Computed values

r2SCAN meta-GGA run on Ni₄CoY₂Si₃ in P4̄m2, #115, ε_[100] = -2%, uniaxial finished: volume per atom = 14.6 Å³ per atom
PET-MAD-S 1.6 (machine-learned potential) run on ordered Cs₀.₇₅Rb₀.₂₅Br in Im3̄m, #229 finished: longitudinal acoustic velocity (polycrystalline average) = 2.514 km/s, vt (polycrystal) = 1.514 km/s, Debye temperature from elastic wave velocities = 146.5 K
MN15-L run on TiHf₂S₅Se in P3m1, #156 (remark: doubtful) finished: electron effective mass m* = 1.11 mₑ
mBEEF run on YScGa2O6 in P-3 finished: electron effective mass m* = 0.43 mₑ
DFT-LDA run on Ni₅Pt₃ in I4̄m2, #119 finished: magnetic moment = 0.52 μ_B/atom
rMS-RPBEl run on Ru₂NpSi₂ in I4/mmm, #139 finished: DOS within ~0.2 eV of EF = 1.605 states/eV per atom, spin polarization around the Fermi energy = 69.12 %, largest atomic spin magnetic moment = 3.371 Bohr magnetons; vs measured: ordered moment = 1.5 μB (for Np)
r2SCAN meta-GGA run on InGaB4 in Immm finished: power reflection coefficient at 589 nm = 89.15 %, index of refraction n for 589 nm light = 0.914, absorption index k at 589 nm = 5.481, index of refraction n for 193 nm light = 2.466, absorption index k at 193 nm = 1.978
r2SCAN meta-GGA run on Hg2GeTe4 in I-4, -1% biaxial strain in the (100) plane finished: volume per atom = 33.3 Å³ per atom
r2SCAN meta-GGA run on NiSr₃N₂O in P4/mmm, #123, (001) in-plane biaxial strain of +1.5% finished: unit-cell edge length a = 3.836 Å, unit-cell parameter c = 8.752 Å, density = 4.713 g cm⁻³, mean nearest-neighbour distance = 2.203 Å, minimum distance from N to its nearest neighbors = 1.747 Å, distance from N to its farthest first-shell neighbor = 1.747 Å
MACE-MPA-0 (machine-learned potential) run on Bi₂InLa in P6/mmm, #191 finished: C44 = 16.25 GPa, Voigt-Reuss-Hill Poisson ratio ν_VRH = 0.345, longitudinal acoustic velocity (polycrystalline average) = 2.808 km/s, vt (polycrystal) = 1.367 km/s, Debye temperature from elastic wave velocities = 142.1 K
PET-MAD-S 1.6 (machine-learned potential) run on Pd₃PtGe₄ in Pm, #6 finished: volume per atom = 16.3 Å³ per atom
DFT (PBEsol) run on RuFe8 in I4/mmm (remark: doubtful) finished: DOS within ~0.2 eV of EF = 1.422 states/eV per atom, spin polarization around the Fermi energy = -2.48 %, largest atomic spin magnetic moment = 1.388 Bohr magnetons